Calculated properties

When HgCd2S2Se [No. 156] (-2.4% biaxial strain in the (0001) plane) is calculated with GGA-PBEsol, the mean atomic volume is 25.4 Å^3/atom.
We ran GGA-PBEsol on RuNiCu3 [I4mm] (-0.8% biaxial strain in the (110) plane) and found that its density of electronic states g(E) within roughly 0.2 eV on either side of the Fermi level is 0.999 states/eV per atom, its strain energy per atom is 1.140 meV atom⁻¹ and its average of the two in-plane principal stresses (tension taken as positive) is -1.812 GPa.
We ran PBE0@PBE on Ag2ClBr [No. 166] (-1.5% biaxial strain in the (0001) plane) and found that its computed lowest direct bandgap is 2.836 eV.
We ran PBE0 on rhombohedral KAsF6 and found that its computed lowest direct bandgap is 7.984 eV.
When the Pd-Ga compound PdGa2 [No. 140] is calculated with PET-MAD-S 1.6 (machine-learned potential), the min. optical phonon freq. at Γ (imag. as negative) is 75.23 1/cm.
When a two-dimensional structure of cadmium zinc chloride (Cd2ZnCl6) (+1.2% biaxial strain in its plane) is calculated with SevenNet-0 (machine-learned potential), the strain energy per atom is 1.625 meV atom⁻¹ and the mean in-plane stress (σ_xx + σ_yy)/2 (negative in compression) is 0.504 N/m.
We ran PET-OMAD-S (machine-learned potential) on fluorite-type CoSi2 [Fm-3m] (at 6 GPa) and found that its mean atomic volume is 12.1 Å^3/atom. In experiments on CoSi2 (Fm-3m) at ambient pressure, the volume is 12.87 Å³/atom (diffraction).
When Y2PTe2S [No. 164] is calculated with PET-OMat-S (machine-learned potential), the mean atomic volume is 24.7 Å^3/atom.